Calculated properties

HSE06 run on MoIrRh3Ni3 (P-4m2) finished: volume per atom = 13 Å³ per atom
PBEsol run on kesterite Cu2ZnSnSe4 (I-4), -2% uniaxial strain along [100] finished: volume per atom = 23 Å³ per atom; vs measured: unstrained Cu2ZnSnSe4 (I-42m): volume 22.93 Å³/atom (diffraction)
PBEsol run on ordered In0.75Ga0.25As0.5Sb0.5 (Pmm2), under biaxial strain of -1.5% in the (001) plane finished: volume per atom = 29 Å³ per atom
PBEsol run on Sr3Ta2TiO9 (P-3m1), -0.8% uniaxial strain along [11-20] finished: volume per atom = 13 Å³ per atom
r2SCAN run on CuLaNiSi2 (P4/nmm), under biaxial strain of +1.5% in the (001) plane finished: volume per atom = 17 Å³ per atom
r2SCAN run on CoFe5 (Amm2) (remark: doubtful: it relaxed to a cell whose proportions differ from the given one's by over 8%) finished: volume per atom = 12 Å³ per atom
r2SCAN run on Cu2ZnSnS4 (I-4), -1.2% uniaxial strain along [110] finished: volume per atom = 20 Å³ per atom; vs measured: unstrained Cu2ZnSnS4 (I-4): volume 20.02 Å³/atom (293 K, diffraction)
r2SCAN run on GaI4Na3 (I4/mmm), -3% strain applied along the [110] axis finished: volume per atom = 34 Å³ per atom
rev-vdW-DF2 run on PdGeO3 (C2/m) finished: volume per atom = 13 Å³ per atom
TM run on ordered Mg0.5Hg0.5GeP2 (I-4) finished: volume per atom = 22 Å³ per atom
rev-vdW-DF2 run on Se5Ti (Cmcm), under biaxial strain of +1.2% in the (010) plane finished: volume per atom = 25 Å³ per atom
r2SCAN+rVV10 run on CrCs2F6Rb (Fm-3m) finished: volume per atom = 19 Å³ per atom